Hf$_6$GaP$_2$(10$\bar{1}$0) surface (P$\bar{6}$2m, #189) (12.3 Å film) was studied in DFT (PBEsol), where its surface energy γ equals 2.03 J m⁻². Within DFT (PBEsol), Ta$_8$Co(110) surface (I4/mmm, #139) (20.3 Å film) is found to have a surface energy γ of 2.73 J m⁻². A neutral Os interstitial in Sr$_2$OsH$_6$ (Fm$\bar{3}$m, #225) (72-atom cell) was studied in CAM-B3LYP, where its computed E$_{LUMO}$ − E$_{HOMO}$ equals 2.801 eV, its total magnetization of the cell equals 1.998 μ_B and its largest on-site spin moment equals 1.302 μ_B. Within r²SCAN0, gadolinium niobate (GdNbO$_4$) (C2/c, #15) is found to have a computed largest energy gap near the Fermi level of 6.139 eV, a computed E$_{LUMO}$ − E$_{HOMO}$ of 6.139 eV and a largest on-site spin moment of 6.960 μ_B. As measured, GdNbO4 (C2/c) has a band gap of 4.93 eV (monoclinic fergusonite, powder, UV-vis diffuse reflectance).